| crystal | space group | functional | atomic volume [A^3/atom] | measured |
|---|---|---|---|---|
| Sr₂AgAs₂O₈ | C2/m | DFT-r2SCAN | 16.0 | - |
| CoFeB | Fmmm | DFT-r2SCAN | 8.8 | - |
| Rh3InSnSe2 | R-3m | DFT-r2SCAN | 18.8 | - |
| HfLa₂Se₅ | Pnma | DFT-HSE06 | 24.8 | - |
| MgAg₃F₆ | P2₁/c | DFT-r2SCAN | 13.3 | - |
| Ti₇Pb₈GeO₂₄ | Pm3̄m | DFT-HSE06 | 12.0 | - |
| Cd₇Be₈CaGe₁₆P₃₂ | I4̄ | r²SCANh | 20.0 | - |
| Mg4GaAl3Cr4S16 | P2/m | DFT-r2SCAN | 18.9 | - |
| N3SeS4Cl5 | P21/c | r²SCAN+rVV10 | 22.4 | volume 23.00 Å³/atom (diffraction) |
| CaAsP2 | P-1 | DFT-HSE06 | 21.4 | - |
| Zn₄Hg₄Mg₇GeS₁₆ | I4̄ | r²SCANh | 22.8 | - |
| Ni₅LaGe₃ | Cmcm | DFT-PBEsol | 14.6 | - |